{"compound": "L1₁-ordered PtCu", "system": "+4.5% (112̄0) biaxial strain", "method": "optB88-vdW", "remark": "without LO-TO splitting", "highest zone-center phonon frequency [cm⁻¹]": 185}
{"compound": "MoAs", "space_group": "P6̄m2, #187", "method": "PBEsol+DMFT", "largest lasting moment of a d shell in the paramagnet [μB]": 0.087, "largest instantaneous moment of a d shell [μB]": 1.748, "mass enhancement of the quasiparticles": 1.117}
{"compound": "CuSn3O4", "space_group": "Pmm2", "method": "optB88-vdW", "remark": "doubtful: it includes the strain energy of another functional's geometry", "formation energy [eV per atom]": -1.28}
{"compound": "SnGe₈Pb₃", "space_group": "Pmm2, #25", "system": "pressure: 1.5 GPa", "method": "hybrid DFT (HSE06)", "density of states within about 0.4 eV of the Fermi level [states/eV per atom]": 0.114}
{"compound": "otavite (CdCO3)", "space_group": "R-3c", "method": "DFT (PBEsol)", "bulk modulus [GPa]": 103, "expt.": "bulk modulus 97 GPa"}
{"compound": "KAgZn₃S₄", "space_group": "Cm, #8", "method": "AM05", "remark": "doubtful: it includes the strain energy of another functional's geometry", "formation energy [eV per atom]": -0.64}
{"compound": "MgCdZn₃O₅", "space_group": "R3m, #160", "method": "PET-OMat-S+D3(BJ) (machine-learned potential)", "elastic constant C44 [GPa]": 29.29, "Poisson's ratio (Hill average)": 0.365, "longitudinal speed of sound in a polycrystal [km/s]": 5.643, "transverse speed of sound in a polycrystal [km/s]": 2.601, "elastic Debye temperature [K]": 372.1}
{"compound": "Ti3Ir2NiZnAl2", "space_group": "Amm2", "method": "r2SCAN+SOC", "density of states within about 0.2 eV of the Fermi level [states/eV per atom]": 0.472}
{"compound": "CoPS", "space_group": "Pmn2₁, #31", "system": "-1% strain applied along the [100] axis", "method": "hybrid DFT (HSE06)", "calculated smallest direct gap [eV]": 1.788, "energy relative to the unstrained cell [meV/atom]": 1.063, "uniaxial stress, positive in tension [GPa]": -2.545}
{"compound": "YLuAl₂", "space_group": "P4/mmm, #123", "method": "DFT (r2SCAN)", "density of states within about 0.4 eV of the Fermi level [states/eV per atom]": 0.397, "highest zone-centre vibration of the computed cell [cm⁻¹]": 298.9, "energy of mixing from YAl and LuAl in the Pm-3m structure [meV/atom]": 9.316}
{"compound": "Ba₄SbTe₂Cl", "space_group": "I4/mmm, #139", "method": "hybrid DFT (HSE06)", "lattice constant a [Å]": 6.957, "lattice constant c [Å]": 14.03, "density [g/cm³]": 4.705, "mean distance to the nearest neighbour [Å]": 3.449, "mean distance from Ba to its 6 nearest neighbours [Å]": 3.488}
{"compound": "Sr₄As₂O", "space_group": "I4mm, #107", "method": "DD-RSH-CAM+SOC", "calculated smallest direct gap [eV]": 2.007}
{"compound": "ScAl₂N₃", "space_group": "I4̄m2, #119", "system": "pressure: 2.5 GPa", "method": "DFT (PBEsol)", "volume [Å³ per atom]": 11.5}
{"compound": "half-Heusler TaRhSn", "system": "+3% (001) biaxial strain", "method": "PET-MAD-S 1.6 (machine-learned potential)", "energy relative to the unstrained cell [meV/atom]": 28.46, "mean in-plane stress, positive in tension [GPa]": 7.716}
{"compound": "ZrRhCoAl", "space_group": "F-43m", "method": "PBEsol+SOC", "remark": "not the ground state", "calculated band gap [eV]": 0.00}
{"compound": "L12 TiPd₃", "space_group": "Pm3̄m, #221", "system": "+1.5% biaxial strain in (111), no Poisson relaxation", "method": "DFT (r2SCAN)", "mean distance to the nearest neighbour [Å]": 2.766, "shortest distance from Pd to its first shell of neighbours [Å]": 2.766, "longest distance from Pd to its first shell of neighbours [Å]": 2.794}
{"compound": "chalcopyrite ZnGeP₂", "system": "-1% (001) biaxial strain", "method": "DFT (PBEsol)", "volume [Å³ per atom]": 19.5, "expt.": "unstrained ZnGeP2 (I-42d): volume 20.05 Å³/atom (diffraction)"}
{"compound": "ScAlN2", "space_group": "R-3m", "system": "at 10 GPa", "method": "PBE0", "calculated smallest direct gap [eV]": 4.625}
{"compound": "CsRbSe2", "space_group": "Pmc21", "method": "DFT (r2SCAN)", "volume [Å³ per atom]": 36.5}
{"compound": "Li₂CdSiTe₄", "space_group": "I4̄2m, #121", "method": "PET-OMAD-S+D3(BJ) (machine-learned potential)", "lowest optical phonon at the zone centre (negative if imaginary) [cm⁻¹]": 34.38}
{"compound": "In₃Al₃P₂Sb₄", "space_group": "P3m1, #156", "method": "hybrid DFT (HSE06)", "calculated band gap [eV]": 0.20}
{"compound": "Mg3La", "space_group": "Pm-3m", "method": "DFT (r2SCAN)", "volume [Å³ per atom]": 28.2, "expt.": "Mg3La (Fm-3m): volume 26.16 Å³/atom (diffraction)"}
{"compound": "GaInS₂", "space_group": "R3̄m, #166", "method": "DFT (PBEsol)", "formation energy [eV per atom]": -0.46}
{"compound": "Mg₃Nb₂O₈", "space_group": "C2/m, #12", "system": "-4.5% strain applied along the [001] axis", "method": "MACE-MPA-0 (machine-learned potential)", "lowest optical phonon at the zone centre (negative if imaginary) [cm⁻¹]": 111.1}